Computed values

| compound | symmetry | system | theory | remark | volume per atom [Å^3/atom] | measured |
|---|---|---|---|---|---|---|
| In3Ga2As2Bi3 | R3m | - | DFT (r2SCAN) | - | 31.8 | - |
| In2BC2 | I4/mmm | - | HSE12 | - | 13.3 | - |
| V2CuS4 | Imm2 | - | hybrid DFT (HSE06) | - | 17.9 | - |
| In2SbSe | P4/mmm | - | DFT (r2SCAN) | - | 26.5 | - |
| In2Ga2TeSe2S | Cm | - | rVV10 | - | 28.9 | - |
| Ti6O | P-31m | uniaxially strained by +1.2% along [0001] | DFT (PBEsol) | - | 14.9 | unstrained Ti6O (P-31m): volume = 15.43 Å³/atom (diffraction) |
| ZrSi2Ge3 | P3m1 | - | hybrid DFT (HSE06) | - | 23.8 | - |
| SnSi3 | C2/m | - | DFT (r2SCAN) | - | 23.4 | - |
| MgY3S | Pm-3m | - | DFT (r2SCAN) | - | 28.7 | - |
| KZn2BSe3Cl2 | R32 | - | SevenNet-0 (machine-learned potential) | doubtful: it relaxed to a cell whose proportions differ from the given one's by over 8% | 31.2 | - |
| CsGeBr3 | Pnma | - | DFT (r2SCAN) | - | 34.7 | - |
| AgHgPS4 | Pc | - | DFT (PBEsol) | - | 21.3 | - |